First-principles data

Within r²SCAN+rVV10, LaLu₃Cr₄C₂Si₄ [#38] is found to have an average volume per atom of 16 A^3/atom.

CoPt2Cu [R-3m] was studied in PET-OMat-S (machine-learned potential), where its average volume per atom equals 14 A^3/atom.

NbPtS₂Se₂ [#6] was studied in rVV10, where its average volume per atom equals 21 A^3/atom.

CdZnS2 [I-42d] was studied in PET-OMAD-S (machine-learned potential), where its average volume per atom equals 22 A^3/atom.

Within r2SCAN, Rh₄Ni [#139] is found to have an average volume per atom of 13 A^3/atom.

Within PET-OMAD-S (machine-learned potential), alpha-CV₂ is found to have an average volume per atom of 11 A^3/atom. In experiments on it, the volume is 10.99 Å³/atom (diffraction).

Pb2SSe [I41/amd] was studied in PET-MAD-S 1.6 (machine-learned potential), where its average volume per atom equals 28 A^3/atom.

Cd₃Zn₃TeS₃Se₂ [#8] was studied in PET-OMat-S (machine-learned potential), where its average volume per atom equals 26 A^3/atom.

NiFe₃Co₃ [#42] was studied in MACE-MPA-0 (machine-learned potential), where its average volume per atom equals 12 A^3/atom.

Nb₃WMo₂ [#65] was studied in MACE-MPA-0 (machine-learned potential), where its average volume per atom equals 17 A^3/atom.

Within r2SCAN, WCo₃ [#139] (remark: doubtful) is found to have an average volume per atom of 11 A^3/atom. In experiments on WCo3 (P63/mmc), the volume is 11.69 Å³/atom (diffraction).

Within GAM, Pd₂CoNiSb₈ [#2] is found to have an average volume per atom of 23 A^3/atom.

V₅SeS₃ [#8] was studied in PBEsol, where its average volume per atom equals 14 A^3/atom.

Within PET-MAD-S 1.6 (machine-learned potential), Ag₈Au₂Sn₂BiSb₃ [#42] is found to have an average volume per atom of 21 A^3/atom.

Pt2B [P63/mmc] was studied in PBEsol, where its average volume per atom equals 13 A^3/atom.

Within r2SCAN, Sc₃Ru₃Ge₂Si [#189] is found to have an average volume per atom of 16 A^3/atom.

Within r2SCAN, MnPt₃ [#194] is found to have an average volume per atom of 15 A^3/atom. Measurements on MnPt3 (Pm-3m) find a volume of 14.80 Å³/atom (diffraction).

Within HSE06, Ca2MgAsSb [Cmc21] is found to have an average volume per atom of 28 A^3/atom.

ScPdSn [P-62m] was studied in WC, where its average volume per atom equals 19 A^3/atom.

ordered Cd₀.₅Hg₀.₅S [#115] was studied in PBEsol, where its average volume per atom equals 25 A^3/atom.

Within HSE06, RbCaCl₃ (rubidium calcium trichloride) [#127] is found to have an average volume per atom of 31 A^3/atom.

Within HISS, ZrNbMo₂Cr₄C₄ [#107] is found to have an average volume per atom of 11 A^3/atom.

Ag₂CuAl₂ [#166] was studied in PET-OMat-S (machine-learned potential), where its average volume per atom equals 16 A^3/atom.

Sc₃PdAl₃Si₂ [#189] was studied in r²SCAN+D3(BJ), where its average volume per atom equals 17 A^3/atom.

Within vdW-DF-C09, Pb₂CdSe₃ [#71] is found to have an average volume per atom of 27 A^3/atom.

YAgSnTe3 [P21/m] was studied in PBEsol, where its average volume per atom equals 29 A^3/atom.

Within SCAN, rutile GeO2 [P42/mnm] is found to have an average volume per atom of 9 A^3/atom. When it is measured, the volume is 9.23 Å³/atom (diffraction).

Within r²SCAN-L, BaBrI [#189] is found to have an average volume per atom of 37 A^3/atom.

Within r2SCAN, BaSrPbS₄ [#11] is found to have an average volume per atom of 30 A^3/atom.

MnCr₃Pt₁₂ [#229] was studied in r2SCAN, where its average volume per atom equals 15 A^3/atom.

NiAs-type titanium(II) selenide [#194] was studied in r2SCAN, where its average volume per atom equals 17 A^3/atom. In the lab, it shows a volume of 17.06 Å³/atom (diffraction).

Within PET-MAD-S 1.6 (machine-learned potential), Nb₈Au [#139] is found to have an average volume per atom of 18 A^3/atom.